compound, symmetry, case, method, cell volume per atom [Å³/atom], expt.
dicalcium cuprate, "Immm, orthorhombic", -, HSE06, 12, volume 12.56 Å³/atom (diffraction)
ZrZnAl₂, "P4/mmm, tetragonal", -, r2SCAN, 17, -
Li5Mn3F12, P1, -, r2SCAN+U, 11, -
Ba₃NiCmO₆, "R3̄c, rhombohedral", -, r2SCAN, 16, -
tungsten monoboride, "P6̄m2, hexagonal", -, PBE, 12, WB (I41/amd): volume 10.27 Å³/atom (diffraction)
Ca5Cu2N6, I4/mmm, -, r2SCAN, 15, -
Cu₂SiSe₃, "Cc, monoclinic", -, HSEsol, 20, -
HfTi₂Ni₉, "P4/mmm, tetragonal", -, r2SCAN, 12, -
Hg3O(SO4), R3m, no spin, r2SCAN, 16, -
LiCd₂InSe₄, "Pc, monoclinic", -, r2SCAN+rVV10, 27, -
Zr3Ru3P2S, P-62m, -, PBE, 15, -
rubidium tetrafluoroaluminate, "Cmcm, orthorhombic", -, r2SCAN+rVV10, 15, RbAlF4 (P4/mbm): volume 13.74 Å³/atom (diffraction)
Li₂Mn₂OTe₂, "Cmcm, orthorhombic", -, r2SCAN, 22, -
CaLu₂O₄, "Fd3̄m, cubic", -, r2SCANh, 15, CaLu2O4 (Pnma): volume 13.29 Å³/atom (diffraction)
Ca₂Ni, "P3̄m1, trigonal", -, r2SCAN, 31, -
phosphorus tetroxide, "C2/c, monoclinic", -, r2SCAN+rVV10, 13, -